Calculated properties

We ran HSE06 hybrid DFT on TiWRhAl3 (Amm2) and found that its near-Fermi-level density of states (DOS, window half-width ≈ 0.2 eV) is 0.333 states/eV per atom.
When orthorhombic Be2CdZnSe4 (Amm2) is calculated with PET-MAD-S 1.6 (machine-learned potential) (remark: without LO-TO splitting), the highest phonon wavenumber at q = 0 (without LO–TO splitting) is 511 1/cm.
When rhombohedral Sn3PtS7Te (R3m) is calculated with DFT (PBEsol) (remark: without LO-TO splitting), the highest phonon wavenumber at q = 0 (without LO–TO splitting) is 333 1/cm.
We ran DFT (PBEsol) on orthorhombic ordered In0.2Ga0.8P (Imm2) and found that its V/N is 21 A^3/atom.
We ran r2SCAN meta-GGA on tetragonal Ta2Se (P4/nmm) and found that its ρ × λ parallel to the c axis is 40.33 10⁻¹⁶ Ω m².
When SnGe5N8 (Pm) is calculated with HSEsol+SOC, the electron effective mass is 0.25 mₑ.
We ran PET-OMAD-S (machine-learned potential) on CsCl-type ruthenium monosilicide (-2.4% strain applied along the [111] axis) and found that its strain energy is 6.158 meV per atom and its uniaxial stress (tension positive) is -7.021 GPa.
When cubic MgInGa4S8 (F-43m) is calculated with HSE12s, the calculated band-gap energy is 0.0 eV.
We ran HSE06 hybrid DFT on tetragonal NbZn2Ga (P4/mmm) (-2.25% strain applied along the [100] axis) and found that its calculated band-gap energy is 0.0 eV.
We ran BEEF-vdW on cubic Ba3PCl3 (Pm-3m) (remark: without LO-TO splitting) and found that its highest phonon wavenumber at q = 0 (without LO–TO splitting) is 159 1/cm.
When rhombohedral ZnSnS3 (R-3) is calculated with HLE17, the calculated smallest direct gap is 1.694 eV.
We ran PET-OMAD-S (machine-learned potential) on La3ScO (Pm-3m) (remark: without LO-TO splitting) and found that its highest phonon wavenumber at q = 0 (without LO–TO splitting) is 260 1/cm.
When monoclinic CsRb5Au4I2 (C2) is calculated with r2SCAN meta-GGA (remark: doubtful), the directionally averaged hole effective mass (harmonic mean) is 3.015 mₑ.
We ran DFT (PBEsol) on KLaSe2 (R-3m) and found that its calculated band-gap energy is 2.2 eV.
Experiment gives unstrained CdTe (F-43m) a volume of 34.01 Å³/atom (diffraction). When zincblende cadmium(II) telluride (+1% strain applied along the [111] axis) is calculated with DFT (PBEsol), the V/N is 35 A^3/atom.
Experiment gives unstrained NbRh (L1_0, P4/mmm) a band gap of 0 eV (a metal, no gap). We ran SCAN on NbRh (P4/mmm) (+1.6% biaxial strain in the (100) plane) and found that its calculated band-gap energy is 0.0 eV.
We ran PET-OMAD-S (machine-learned potential) on cubic LiPdIn2 (Fm-3m) and found that its Voigt–Reuss–Hill shear modulus is 25.79 GPa, its Young's modulus (Voigt–Reuss–Hill average) is 69.69 GPa, its elastic stiffness constant C11 is 88.80 GPa, its elastic stiffness constant C12 is 72.63 GPa, its elastic stiffness constant C44 is 53.14 GPa and its ν (Hill average) is 0.351.
When NaHSe (P21/m) is calculated with r2SCAN meta-GGA, the wavenumber of the lowest-lying optical phonon at the Brillouin zone centre (negative if imaginary) is 54.16 1/cm.
When MgWRh2 (P4/mmm) (+1.5% biaxial strain in the (100) plane) is calculated with r2SCAN+SOC (remark: doubtful), the strain energy is 6.274 meV per atom.
When monoclinic Na2HgTe2 (P21/m) (using the In2HgTe2 cell parameters) is calculated with AM05, the calculated band-gap energy is 0.0 eV.
We ran HISS on InGa3AlSb5 (R3m) (-2% biaxial strain in the (0001) plane) and found that its V/N is 29 A^3/atom.
We ran HSE06 hybrid DFT on CaNiSe2 (Cmcm) and found that its formation enthalpy is -1.2 eV/atom.
We ran SevenNet-l3i5 (machine-learned potential) on NbW (Cmmm) and found that its V/N is 17 A^3/atom.
When monoclinic Hg2MnZnS2Se2 (Cm) is calculated with PET-OMat-S (machine-learned potential) (remark: not the ground state), the Voigt–Reuss–Hill shear modulus is 16.25 GPa, the Young's modulus (Voigt–Reuss–Hill average) is 44.01 GPa, the highest Γ-point phonon frequency of the simulation cell is 257.9 1/cm, the formation energy referenced to the Cm phases of HgZnSSe and HgMnSSe is -8.037 meV per atom, the ν (Hill average) is 0.354 and the aggregate compressional wave velocity V_P is 3.448 km/s.
We ran DFT (PBEsol) on NiRu2Al3 (P-3m1) and found that its ρ × λ parallel to the c axis is 17.21 10⁻¹⁶ Ω m².
We ran MACE-MPA-0 (machine-learned potential) on rhombohedral V4Cr (R-3m) and found that its formation enthalpy is 0.0 eV/atom.
When PbCdSnS3 (P3m1) (+0.75% biaxial strain in the (0001) plane) is calculated with HSE06 hybrid DFT, the lattice parameter a is 4.102 angstrom, the unit-cell parameter c is 9.852 angstrom, the density is 6.182 g/cm³, the average nearest-neighbor distance ⟨d_NN⟩ is 2.846 angstrom, the minimum first-shell distance around S is 2.760 angstrom and the largest S–ligand distance in the first coordination shell is 2.989 angstrom.
When tetragonal Ba2Sc2P2C (I4/mmm) is calculated with SevenNet-l3i5 (machine-learned potential) (remark: doubtful: it relaxed to a cell whose proportions differ from the given one's by over 8%), the formation enthalpy is -1.0 eV/atom.
We ran DFT (PBEsol) on tetragonal CdIn2GeAs4 (I-42m) and found that its formation enthalpy is -0.1 eV/atom.
We ran DFT (PBEsol) on orthorhombic ordered Mg0.75Zn0.25O (Pmm2) (pressure: 4 GPa) (remark: without LO-TO splitting) and found that its highest phonon wavenumber at q = 0 (without LO–TO splitting) is 564 1/cm.
We ran SevenNet-l3i5 (machine-learned potential) on CdHgZn2Te4 (P-4m2) and found that its elastic stiffness constant C44 is 21.96 GPa, its ν (Hill average) is 0.327, its aggregate compressional wave velocity V_P is 3.131 km/s, its shear sound speed (polycrystalline) is 1.588 km/s and its θ_D^el is 165.3 K.
We ran r2SCAN meta-GGA on trigonal MgLaCo2P2 (P-3m1) and found that its formation enthalpy is -0.8 eV/atom.